When the (010) surface of monoclinic HfNiGeSi [P21/m, No. 11] (t_film = 3.7 Å) is calculated with DFT-r2SCAN, the work function Φ is 4.53 eV.
Measurements on WTe2 (Pmn21) find a work function of 4.9 eV ((001) face, laser ARPES). When an isolated sheet of orthorhombic tungsten telluride (number of layers: 2) is calculated with PBE+D3(BJ), the work function Φ is 4.36 eV.